Simulation summary

At the r²SCAN+U level, Ti3Mg3O8 (C2/m) shows an elastic shear modulus of 73 GPa and a modulus of elasticity of 189 GPa.

In the lab, Fe2SiO4 (Pnma) shows a Young's modulus of 141 GPa (296 K, from the bulk modulus and Poisson's ratio measured by Chung). In the lab, Fe2SiO4 (fayalite (olivine), Pnma) shows a shear modulus of 51.2 GPa (aggregate average from single-crystal data, Brillouin spectroscopy). At the DFT-r2SCAN level, Fe2SiO4 (C2/m) shows an elastic shear modulus of 80.2 GPa and a modulus of elasticity of 207 GPa.